When ZnF2 (P42/mnm) is measured, a = 4.703, c = 3.134 Å (296 K). OFR2 gives rutile ZnF2 in P42/mnm, No. 136 a length of lattice vector a of 4.697 Å and a lattice parameter c of 3.124 Å.

Experiment gives FeCl2 (R-3m) a = 3.593, c = 17.58 Å (lawrencite, rhombohedral). r2SCAN+rVV10 predicts that lawrencite (FeCl2) in R-3m, No. 166 has a length of lattice vector a of 3.546 Å and a lattice parameter c of 17.450 Å.

Experimentally, Hf5Sn3 (P63/mcm) has a = 8.376, c = 5.737 Å (diffraction). r2SCAN meta-GGA gives Hf5Sn3 in P63/mcm a length of lattice vector a of 8.399 Å and a lattice parameter c of 5.701 Å.

Measurements on LiBaB9O15 (R-3c) find a = 10.982, c = 17.067 Å (diffraction). optB88-vdW gives LiBaB9O15 in R-3c a length of lattice vector a of 11.018 Å and a lattice parameter c of 17.125 Å.

In the lab, Li2CO3 (C2/c) shows a = 8.361, b = 4.977, c = 6.196 Å (298 K, neutron powder diffraction, on the paper's own axes). BEEF-vdW predicts that zabuyelite (Li2CO3) has a length of lattice vector a of 8.366 Å, a b of 5.017 Å, a lattice parameter c of 6.388 Å and an interaxial angle β of 113.91 deg.

Experiment gives La4Ni3O10 (Cmce) a = 5.413, b = 27.96, c = 5.462 Å (diffraction, on the paper's own axes). r2SCAN meta-GGA predicts that La4Ni3O10 in Cmce, No. 64 has a length of lattice vector a of 5.407 Å, a b of 27.871 Å and a lattice parameter c of 5.498 Å.

Experimentally, SiSe2 (Ibam) has a = 5.76, b = 6.03, c = 9.76 Å (diffraction, on the paper's own axes). r2SCAN meta-GGA predicts that orthorhombic SiSe2 in Ibam has a length of lattice vector a of 6.269 Å, a b of 9.951 Å and a lattice parameter c of 5.875 Å.

Experimentally, Co2Si (Pnma) has a = 4.918, b = 3.738, c = 7.109 Å (diffraction, on the paper's own axes). r2SCAN0 gives Co2Si in Pnma, No. 62 a length of lattice vector a of 4.870 Å, a b of 3.909 Å and a lattice parameter c of 7.039 Å.

In experiments on CuAlSe2 (I-42d), a = 5.602 Å (chalcopyrite). r2SCAN+D4 predicts that chalcopyrite CuAlSe2 in I-42d, No. 122 has a length of lattice vector a of 5.571 Å and a lattice parameter c of 11.008 Å.

Experiment gives Ta2NiS5 (Cmcm) a = 3.415, b = 12.146, c = 15.097 Å (orthorhombic, earlier experimental structure determination, on the paper's own axes). DFT (PBE) gives Ta2NiS5 in Cmcm, No. 63 a length of lattice vector a of 3.425 Å, a b of 13.614 Å and a lattice parameter c of 15.192 Å.

In experiments on USi3 (Pm-3m), a = 4.03 Å (cubic, X-ray diffraction). vdW-DF3-opt2 predicts that USi3 in Pm-3m, No. 221 has a length of lattice vector a of 4.020 Å.

r2SCAN meta-GGA gives Pb2Nb2O3(SeO3)4 in C2/c, No. 15 a length of lattice vector a of 26.687 Å, a b of 7.072 Å, a lattice parameter c of 7.703 Å and an interaxial angle β of 94.40 deg.

In experiments on Mn3Sn (P63/mmc), a = 5.66, c = 4.53 Å (hexagonal DO19). vdW-DF3-opt2 predicts that Mn3Sn in P63/mmc has a length of lattice vector a of 5.439 Å and a lattice parameter c of 4.323 Å.

When TlGaTe2 (I4/mcm) is measured, a = 8.429 Å. r2SCAN0 predicts that TlGaTe2 in I4/mcm, No. 140 has a length of lattice vector a of 8.571 Å and a lattice parameter c of 6.870 Å.

As measured, SbSI (Pnma) has a = 8.52, b = 4.1, c = 10.13 Å (diffraction, on the paper's own axes). r2SCAN0 gives paraelectric SbSI in Pnma, No. 62 a length of lattice vector a of 8.856 Å, a b of 4.090 Å and a lattice parameter c of 10.452 Å.

In experiments on NaMgF3 (Pnma), a = 5.486, b = 7.66, c = 5.354 Å (250 K, diffraction, on the paper's own axes). rVV10 predicts that NaMgF3 in Pnma has a length of lattice vector a of 5.533 Å, a b of 7.700 Å and a lattice parameter c of 5.372 Å.

Experimentally, VAl3 (I4/mmm) has a = 3.78, c = 8.321 Å (D022). BLYP predicts that D022 VAl3 in I4/mmm, No. 139 has a length of lattice vector a of 3.799 Å and a lattice parameter c of 8.407 Å.

In experiments on As2O3 (P21/c), a = 4.546, b = 13.001 Å (X-ray diffraction, on the paper's own axes). MS2 gives claudetite (As2O3) in P21/c a length of lattice vector a of 4.543 Å, a b of 13.476 Å, a lattice parameter c of 6.871 Å and an interaxial angle β of 127.36 deg.

When Cr2GaC (P63/mmc) is measured, a = 2.88, c = 12.61 Å (MAX phase). BLYP gives Cr2GaC in P63/mmc, No. 194 a length of lattice vector a of 2.942 Å and a lattice parameter c of 12.595 Å.

In the lab, CuF2 (P21/c) shows a = 3.294, b = 4.568, c = 5.358 Å (4.2 K, neutron powder diffraction, on the paper's own axes). AM05 gives monoclinic CuF2 in P21/c a length of lattice vector a of 3.354 Å, a b of 4.578 Å, a lattice parameter c of 5.304 Å and an interaxial angle β of 119.57 deg.

When Li2EuGeS4 (I-42m) is measured, a = 6.545, c = 7.696 Å. revPBE gives Li2EuGeS4 in I-42m, No. 121 a length of lattice vector a of 6.611 Å and a lattice parameter c of 7.907 Å.

In experiments on Sr (Fm-3m), a = 6.087 Å (fcc, 298 K). PBE0 gives fcc Sr a length of lattice vector a of 6.063 Å.

optB86b-vdW predicts that zinc-blende BSb has a length of lattice vector a of 5.257 Å.

AM05 predicts that Eu in Im-3m, No. 229 has a length of lattice vector a of 4.267 Å.